Task: estimate the DFT-LDA result for B20 manganese silicide.
Answer: mean density of states in a window of roughly ±0.2 eV centred on E_F 0.662 states/eV per atom, spin polarisation of the electronic states near the Fermi level -41.48 % and maximum local spin moment 1.042 μB
Measurements on MnSi (P213) find an ordered moment of 0.4 μB (cubic B20, for Mn, helimagnetic ordered state).

Task: estimate the DFT (PBE) result for NiBi in #194 (in the BiPd lattice).
Answer: mean NN distance 2.880 angstrom and average distance from the Ni site to its 8 nearest neighbors 2.881 angstrom

Q: What does vdW-DF-cx give for hcp Mg in P63/mmc (-2.4% biaxial strain in the (11-20) plane)?
A: The mean density of states in a window of roughly ±0.2 eV centred on E_F is 0.371 states/eV per atom and the average in-plane stress (tensile positive) is -2.000 GPa.

Q: What does HSE06 hybrid DFT give for lanthanum orthoborate (LaBO3) in #62?
A: The calculated minimum direct energy gap is 6.821 eV.

Task: estimate the revPBE result for SrFCl in #194 (in the SrFBr lattice).
Answer: lowest ω_opt(Γ) (< 0 if imaginary) -48.76 cm⁻¹

Task: estimate the r2SCAN meta-GGA result for Zn3CdSe2Te2 in #6 (at a pressure of 1 GPa) (remark: doubtful).
Answer: hole eff. mass (directional harmonic avg.) 0.480 m0

Q: What does DFT (PBE) give for MoFe in #221?
A: The ρ is 9.258 g/cc, the mean NN distance is 2.605 angstrom, the lattice parameter a is 3.008 angstrom and the average distance from the Fe site to its 8 nearest neighbors is 2.605 angstrom.
When MoFe (P42/mnm) is measured, the density is 9 g/cm³.

Task: estimate the DFT (PBEsol) result for Cd2K5As3 in #139.
Answer: mean atomic volume 30 Å³/atom

Task: estimate the PBE+D3(BJ) result for InGaSSe in P3m1 (-2.4% biaxial strain in the (0001) plane).
Answer: lattice parameter a 3.729 angstrom, c lattice constant 32.60 angstrom, ρ 5.001 g/cc, mean NN distance 2.486 angstrom, d_min(Se–first shell) 2.462 angstrom and first-shell Se bond distance (max.) 2.602 angstrom

Task: estimate the DFT-LDA result for CaSrF4 in #123.
Answer: mean atomic volume 14 Å³/atom

Task: estimate the TPSS result for an isolated sheet of plumbous iodide (PbI2) (-1% equibiaxial in-plane strain).
Answer: calculated E_gap 2.7 eV

Task: estimate the SCAN result for NiFeMn in #8 (remark: doubtful: it includes the strain energy of another functional's geometry).
Answer: ΔH_f 0.1 eV atom⁻¹

Q: What does MACE-MPA-0 (machine-learned potential) give for Ta2NbSi6 in C222?
A: The mean atomic volume is 15 Å³/atom.

Task: estimate the r2SCAN+D3(BJ) result for In2NAs in P3m1.
Answer: calculated E_gap 0.0 eV

Task: estimate the SevenNet-0 (machine-learned potential) result for FePt2Ni in P4/mmm (+1% uniaxial strain along [001]).
Answer: mean atomic volume 14 Å³/atom

Q: What does MS2 give for rubidium silicofluoride (Rb2SiF6) in #225?
A: The mean atomic volume is 17 Å³/atom.

Task: estimate the MACE-MPA-0 (machine-learned potential) result for OsRb2Cl3Br3 in #42.
Answer: ΔH_f -1.2 eV atom⁻¹

Q: What does r2SCAN meta-GGA give for AgAuPd2 in #225?
A: The mean atomic volume is 16 Å³/atom.

Task: estimate the DFT (PBEsol) result for Ta2Re2SeTe7 in P3m1 (remark: doubtful: it includes the strain energy of another functional's geometry).
Answer: ΔH_f 0.0 eV atom⁻¹

Q: What does DFT (PBEsol) give for MnSe2O6 in #14 (uniaxial [001] strain of -1.5%)?
A: The m_e* is 1.70 m0.

Q: What does SevenNet-l3i5 (machine-learned potential) give for Al3Ga3As5Sb in #156 (biaxially strained by +3% in the (10-10) plane)?
A: The mean atomic volume is 26 Å³/atom.

Task: estimate the DFT-LDA result for AlGaIn2As4 in #160.
Answer: lattice parameter a 4.126 angstrom, c lattice constant 40.46 angstrom, ρ 5.228 g/cc, mean NN distance 2.493 angstrom, d_min(Al–first shell) 2.449 angstrom and first-shell Al bond distance (max.) 2.493 angstrom

Task: estimate the DFT (PBE) result for gold sesquioxide (Au2O3) in #43 (at a pressure of 6 GPa).
Answer: calculated minimum direct energy gap 1.352 eV

Task: estimate the DFT (PBE) result for BiAuLi2 in #225.
Answer: mean density of states in a window of roughly ±0.2 eV centred on E_F 0.332 states/eV per atom and ⟨v_F⟩ 9.950 10⁵ m/s

Q: What does DFT (PBE) give for ZrHfN in #65 ((100) in-plane biaxial strain of -2.4%, no out-of-plane cell relaxation)?
A: The N(E_F) is 0.459 states/eV per atom and the average in-plane stress (tensile positive) is -12.43 GPa.

Task: estimate the LAK result for delta′-Ti2N in I41/amd (at 5 GPa).
Answer: mean density of states in a window of roughly ±0.2 eV centred on E_F 0.402 states/eV per atom

Q: What does PW91 give for Pt2SnTiS8 in #12?
A: The m_e* is 0.40 m0.

Q: What does DFT (PBEsol) give for Na3LiBr4 in P-43m (remark: doubtful)?
A: The hole eff. mass (directional harmonic avg.) is 1.767 m0.

Task: estimate the MACE-MPA-0 (machine-learned potential) result for ruthenia (RuO2) in #141.
Answer: mean atomic volume 13 Å³/atom
Experimentally, RuO2 (P42/mnm) has a volume of 10.46 Å³/atom (diffraction).

Q: What does DFT (PBEsol) give for bismuth orthoniobate (BiNbO4) in #65?
A: The ΔH_f is -2.0 eV atom⁻¹.

Q: What does DFT (PBEsol) give for InScN2 in #123?
A: The ΔH_f is -1.1 eV atom⁻¹.

Task: estimate the DFT-LDA result for a sheet of GeSb2Se4 (+2% uniaxial strain in its plane, at right angles to a shortest lattice vector).
Answer: energy relative to the unstrained structure 2.313 meV atom⁻¹ and σ_2D (uniaxial, tensile positive) 1.836 N/m